Simulation summary

CrNi2S4 [Fd-3m] by SevenNet-l3i5 (machine-learned potential) => compression modulus 82 GPa
orthorhombic LaNi2Pt3 [Cmmm, No. 65] by DFT-PBE => heat of formation -0.6 eV/atom
SrCd2P2, (0001)-oriented slab, ~15 Å thick, indexed on the ordered crystal's axes, outermost Cd replaced by Mg by HSE06@PBE => IP 4.2 eV
monoclinic HfO2(010) [P2_1/c, No. 14], 10.4 Å thick film by PBE0@PBE => electron affinity (EA) 1.2 eV [measured: HfO2 (phase not stated): electron affinity 2.5 eV]
tetragonal NbP(110) [I4_1md, No. 109], 5.9 Å thick film by DFT-PBE (remark: doubtful: it includes the strain energy of another functional's geometry) => surface energy 2.2 J/m^2
rock salt ZrN [Fm-3m, No. 225] by LDA (VWN) => DOS within ~0.2 eV of E_F 0.338 states/eV per atom, Fermi-surface average of v_F 10.11 10⁵ m/s
monoclinic HfZr3Se7S [C2, No. 5] by DFT-r2SCAN => average bond length from S to its 3 closest atoms 2.528 Å, average bond length from Se to its 3 closest atoms 2.670 Å
α-CaF2(111), 15.7 Å thick film by DFT-PBEsol (remark: doubtful: it includes the strain energy of another functional's geometry) => surface energy 0.4 J/m^2 [measured: surface energy 0.45 J/m² ((111) face, 298 K)]
orthorhombic BaSrTiVO6 [Pmmm, No. 47] by WC (remark: doubtful: the cell and its end members may not have kept one structure) => ΔE_mix vs. P4/mmm Sr2TiVO6 and P4/mmm Ba2TiVO6 4.274 meV atom⁻¹
rhombohedral SnGe9 [R3m, No. 160], neutral germanium-site vacancy (V(Ge)) (site 7 of 9), 30-atom supercell, Sn-rich conditions by DFT (LDA) (remark: doubtful: it includes the strain energy of another functional's geometry) => formation energy E_f 3.0 eV
trigonal PbGe11 [P3m1, No. 156], neutral germanium-site vacancy (V(Ge)) (site 5 of 11), calculated in a cell of 48 atoms by DFT-r2SCAN => DOS within ~0.4 eV of E_F 0.135 states/eV per atom
hexagonal RuNiSi(10-10) [P-62m, No. 189], 17.3 Å thick film by DFT-PBEsol => surface energy 2.3 J/m^2
monoclinic Li2ZrO3(010), 4.5 Å thick film by DFT-PBE => electron affinity (EA) 3.0 eV
trigonal TiMoS3Se [P3m1, No. 156], niobium-for-titanium substitution (Nb(Ti)), 1/4 substitution by PBE+D3(BJ) (remark: doubtful) => DOS within ~0.4 eV of E_F 0.327 states/eV per atom
rhombohedral MgCdZn2S4 [R3m, No. 160], phosphorus-for-sulfur substitution (P(S)) (next to 1 Mg and 3 Zn), P doping level: 6.25% by DFT-PBE (remark: doubtful: the moment doesn't fit the electron count, so bands are partly filled on this k-mesh) => net μ_spin per cell 0.560 Bohr magnetons, max. atomic spin moment m_s 0.116 Bohr magnetons
trigonal Ga2Al4PAs5 [P3m1, No. 156], beryllium-for-aluminum substitution (Be(Al)) (site 1 of 4), Be doping level: 25% by vdW-DF-cx (remark: doubtful) => net μ_spin per cell 0.001 Bohr magnetons, max. atomic spin moment m_s 0.001 Bohr magnetons
monoclinic Zr2SSe3 [Cm, No. 8] by MACE-MPA-0+D3(BJ) (machine-learned potential) => cell volume per atom 24 Å³/atom
NaMnO2 [P-1] by DFT-PBEsol => max. atomic spin moment m_s 3.462 Bohr magnetons [measured: ordered moment 2.92 μB (for Mn, neutron powder diffraction)]
galena (PbS), (110) face, 4.2 Å thick film by DFT-HSE06 => electron affinity (EA) 2.8 eV [measured: PbS (Fm-3m): electron affinity 4.6 eV (300 K)]
Ru3Rh4 [C2/m], (100) surface, 13.4 Å film by DFT-PBEsol (remark: doubtful: it includes the strain energy of another functional's geometry) => surface energy 3.1 J/m^2
wurtzite InP(10-10), 7.1 Å thick film by HSE06@PBE => calculated energy band gap 1.9 eV [measured: InP (wurtzite, P63mc): band gap 1.49 eV (nanostructure, 10 K, transient Rayleigh scattering)]
rhombohedral InAlO3(11-20) [R3c, No. 161], 10.4 Å thick film by PBE+D3 (remark: doubtful: it includes the strain energy of another functional's geometry) => surface energy 1.6 J/m^2
MgZnO2 [P4/mmm] by PBEsol+U => largest normal-mode wavenumber at the simulation cell's Brillouin-zone center 501.6 cm^-1, ΔE_mix vs. Fm-3m ZnO and Fm-3m MgO -9.065 meV atom⁻¹
trigonal InGa3Se3S [P3m1, No. 156] by DFT (LDA) => calculated max. energy gap near E_F 0.530 eV, calculated highest occupied to lowest unoccupied eigenvalue gap 0.530 eV
monoclinic Li4NiPdAs4(100) [C2/m, No. 12], 6.3 Å thick film by DFT-PBEsol => work function Φ 3.3 eV
cubic NiRu3Al4 [Im-3m, No. 229] by PET-OMat-S (machine-learned potential) => cell volume per atom 13 Å³/atom
wurtzite AlN [P63mc] by DFT-PBE => static dielectric constant κ 9 [measured: static permittivity 9.14 (wurtzite, average)]
hexagonal InGaS2 [P6_3mc, No. 186], 2D form, 3 ML by r2SCAN+D3(BJ) => cleaving energy 0.3 J/m^2
fcc Pt by DFT (LDA) => G_VRH 68.01 GPa, Young's modulus (Voigt–Reuss–Hill average) 190.2 GPa, c11 372.3 GPa, c12 281.3 GPa, c44 89.11 GPa, Poisson's ratio ν_H in the Hill approximation 0.398 [measured: shear modulus 61 GPa (polycrystal, 291 K, pure, cast), Young's modulus 169 GPa (polycrystal, 293 K, annealed at 700 C, dynamic), C11 347 GPa (cubic, single crystal, 298 K), C12 250.7 GPa (single crystal, 300 K), C44 76.5 GPa (fcc), Poisson's ratio 0.39 (298 K, annealed)]
hexagonal TaSiC2 [P6_3mc, No. 186], neutral silicon self-interstitial (Si(i)), calculated in a cell of 32 atoms by DFT-PBE => DOS within ~0.4 eV of E_F 0.316 states/eV per atom
monoclinic VMoGe4(100) [P2_1/m, No. 11], 6.3 Å thick film by DFT-PBEsol => DOS within ~0.2 eV of E_F 0.937 states/eV per atom
TiGeSi [F222], (110) surface, 8.5 Å film by DFT-PBE => work function Φ 4.0 eV